Calculations on monoclinic CsCdInBr2Cl4 in #5 with PET-OMat-S (machine-learned potential) yield a volume of 36.9 Å³ per atom.

Calculations on monoclinic Nb5VMo2 in #5 with DFT (LDA) yield a density of states N(E) averaged over approximately E_F ± 0.4 eV of 1.047 states/eV per atom.

Calculations on ε-In2S3 (+0.5% biaxial strain parallel to (10-10)) with DFT-PBEsol (remark: without LO-TO splitting) yield a highest Γ-point phonon frequency of 331 cm^-1. In experiments on unstrained In2S3 (tetragonal defect spinel, I41/amd), the highest zone-centre phonon is 367 cm⁻¹ (Raman scattering).

Calculations on LiTaOsGe in F-43m with WC yield a bulk modulus B_0 of 200 GPa.

Calculations on monoclinic Li3AgIn2Cl6 in #5 with WC yield a harmonic mean of the directional hole effective masses of 1.122 m_e.

Calculations on rhombohedral BaBi2ZrO6 in #148 with HISS+SOC yield a calculated band gap E_g of 4.12 eV.

With MACE-MPA-0 (machine-learned potential), we obtain for tetragonal TiRuRh2 in #123 an E_f of -0.49 eV atom⁻¹.

With DFT-HSE06, we obtain for hexagonal Sc2GeTe in #194 (uniaxially strained by +2.4% along [11-20]) a volume of 23.6 Å³ per atom.

With DFT-HSE06, we obtain for β-Mg2Si (-1% biaxial strain parallel to (001)) a calculated minimum vertical band gap of 2.640 eV, an elastic strain energy of 1.919 meV per atom and an average in-plane stress (tensile positive) of -1.472 GPa. In the lab, unstrained Mg2Si (Fm-3m) shows a smallest direct gap of 2.17 eV (roughly, at 77 K, by reflectivity).

Calculations on monoclinic Cd3Zn2STe4 in #8 (ε_biax = -3.6% in the (010) plane, all other strains zero) with HISS yield a calculated minimum vertical band gap of 2.305 eV, an elastic strain energy of 30.37 meV per atom and an average in-plane stress (tensile positive) of -4.842 GPa.

With DFT-PBEsol, we obtain for cubic Hf8CN in #225 (remark: without LO-TO splitting) a highest Γ-point phonon frequency of 564 cm^-1.

Calculations on TlMgInCl6 in P312 with r²SCAN+SOC yield an E_f of -1.60 eV atom⁻¹.

Calculations on tetragonal Sr4PbTeSe4 in #87 with DFT-PBEsol yield a ⟨ε_∞⟩ of 7.585, a static refractive index n(0) averaged over directions of 2.754 and a birefringence Δn (n_e − n_o) of 0.545.

With SCAN+rVV10, we obtain for monoclinic Pb5CdS6 in #12 (remark: doubtful: it includes the strain energy of another functional's geometry) an E_f of -0.63 eV atom⁻¹.

With revTPSS, we obtain for MgFePt2 in P4/mmm (+0.5% biaxial strain in the (001) plane) a calculated band gap E_g of 0.00 eV.

Calculations on monoclinic Ba4SiGeS4Se4 in #6 ([010] axis strained by +1.5%, remaining dimensions unchanged) with DFT-r2SCAN yield a lowest optical phonon frequency at Γ (imaginary shown as negative) of 47.93 cm^-1, a ⟨ε_∞⟩ of 4.761 and a static refractive index n(0) averaged over directions of 2.182.

With N12, we obtain for orthorhombic ZrTi2Pd3Zn6 in #44 a volume of 15.0 Å³ per atom.

With r²SCAN+rVV10, we obtain for orthorhombic CuZnAs in #63 a volume of 16.2 Å³ per atom.

Calculations on α-GeS (uniaxially strained by +0.8% along [001]) with DFT (LDA) (remark: doubtful: it relaxed to a cell whose proportions differ from the given one's by over 8%; without LO-TO splitting) yield a highest Γ-point phonon frequency of 316 cm^-1.

With DFT-HSE06, we obtain for trigonal Mg2SiO4 in #164 a calculated band gap E_g of 6.67 eV. In the lab, Mg2SiO4 (forsterite, Pnma) shows a band gap of 8.8 eV.

With r²SCAN+D3(BJ), we obtain for Hf2PTe2 in R-3m (on the lattice of Hf2PSe2) a mean NN distance of 2.659 Å and an avg. NN distance at the Te site (3 neighbors) of 2.820 Å.

With MS-PBEl, we obtain for Ga5P3Sb2 in R3m (remark: doubtful: it includes the strain energy of another functional's geometry) an E_f of -0.22 eV atom⁻¹.

With r²SCAN+rVV10, we obtain for WO3 in P-421m (-2.25% biaxial strain in the (100) plane) a volume of 13.3 Å³ per atom. Experiment gives unstrained WO3 (P21/c) a volume of 13.22 Å³/atom (diffraction).

Calculations on Pb2SiGe3 in Cm (at 4 GPa) with DFT-PBEsol yield a density of states N(E) averaged over approximately E_F ± 0.2 eV of 0.091 states/eV per atom.